First-principles data

LuNbSi in P4/nmm by GGA-PBEsol => calculated electronic band gap 0.00 eV
tetragonal Zn2MgSbS4 in I-42m by HSE06 hybrid DFT => calculated electronic band gap 0.00 eV
tetragonal MnYSi in P4/nmm, lattice fixed to that of LaMnSi by DFT-LDA => calculated electronic band gap 0.00 eV
CdZn3O4 in P-4m2, +0.5% uniaxial strain along [001] by r²SCANh => calculated electronic band gap 1.49 eV; vs measured: CdZn3O4 (alloy, P63mc): band gap = 2.46 eV (film, near-band-edge luminescence)